Calculated properties

Sn3PbSe4 (Pm-3m, No. 221) was studied in PET-OMAD-S (machine-learned potential), where its atomic volume equals 26.9 Å³/atom. Within r²SCAN, Ga6P5N (P31m, No. 157) is found to have an atomic volume of 18.5 Å³/atom. ordered Ta0.5Nb0.5As0.5P0.5 (Imm2, No. 44) was studied in GGA-PBEsol, where its atomic volume equals 16.3 Å³/atom. Within CHGNet 0.3.0 (machine-learned potential), CdZn2S3 (I-4m2, No. 119) is found to have an atomic volume of 22.1 Å³/atom. Within MACE-MPA-0 (machine-learned potential), ordered Co2Hf0.5Zr0.5Ge2 (Cmmm, No. 65) is found to have an atomic volume of 14.6 Å³/atom. Within GGA-PBE, PbSnSSe (Cm, No. 8) is found to have an atomic volume of 27.3 Å³/atom. ordered MgI1.25Br0.75 (Cm, No. 8) was studied in DFT-LDA, where its atomic volume equals 30.2 Å³/atom. Within GGA-PBEsol, ordered Hg0.5Zn0.5S0.5Se0.5 (R3m, No. 160) is found to have an atomic volume of 23.8 Å³/atom. Within GFN1-xTB (tight binding), Ga4Al2SbPAs4 (C2, No. 5) is found to have an atomic volume of 23.7 Å³/atom. Pd3Ru2PtSi3 (Amm2, No. 38) was studied in GGA-PBEsol, where its atomic volume equals 14.0 Å³/atom. ordered InP0.25Sb0.5As0.25 (Pm, No. 6) was studied in GGA-PBE, where its atomic volume equals 32.3 Å³/atom. HfZrTi2Mo2N6 (Pm) was studied in r²SCAN, where its atomic volume equals 10.6 Å³/atom. ordered CdS0.8Te0.2 (I-4m2, No. 119) was studied in PET-OMat-S (machine-learned potential), where its atomic volume equals 28.0 Å³/atom. Within GGA-PBEsol, HfNbVTiO8 (Pmmm) is found to have an atomic volume of 11.1 Å³/atom. B1 PbS was studied in DFT-LDA, where its atomic volume equals 25.1 Å³/atom. Experimentally, PbS (Fm-3m) has a volume of 25.91 Å³/atom (150 K, diffraction). Within PET-OMat-S (machine-learned potential), ZrGe (P63/mmc, No. 194) is found to have an atomic volume of 21.6 Å³/atom. Within GGA-PBEsol, orthorhombic PtSi is found to have an atomic volume of 14.8 Å³/atom. Experimentally, it has a volume of 14.79 Å³/atom (diffraction). Sn2SSe (Pmc21) was studied in rev-vdW-DF2, where its atomic volume equals 26.1 Å³/atom. ordered Ba1.5Sr0.5Bi (Immm, No. 71) was studied in GGA-PBE, where its atomic volume equals 44.8 Å³/atom. TiTaSi4 (Amm2) was studied in GGA-PBEsol, where its atomic volume equals 14.2 Å³/atom. Within GGA-PBEsol, NaO3I (P213, No. 198) is found to have an atomic volume of 15.6 Å³/atom. Measurements on NaO3I (Pna21) find a volume of 14.94 Å³/atom (diffraction). AlIn5PAs5 (Pm, No. 6) was studied in GGA-PBEsol, where its atomic volume equals 26.8 Å³/atom. Within GFN1-xTB (tight binding), ordered Sn0.3125Ge0.6875 (Pm, No. 6) is found to have an atomic volume of 26.8 Å³/atom. Within optB88-vdW, HfTaW2O8 (P-1, No. 2) is found to have an atomic volume of 11.9 Å³/atom.